How well do first-principles methods describe Rb3NiF7 (P4/mbm)?

Volume. Calculations give 16.68 Å³/atom with r2SCAN and 16.69 Å³/atom with r2SCAN+U. Experiment gives 16.95 Å³/atom (diffraction).

Lattice constant c. Calculations give 5.845 Å with r2SCAN. Measurements give 5.857 Å (K3SiF7 type).

Lattice constant a. Calculations give 7.923 Å with r2SCAN. In the lab it is 7.978 Å (K3SiF7 type).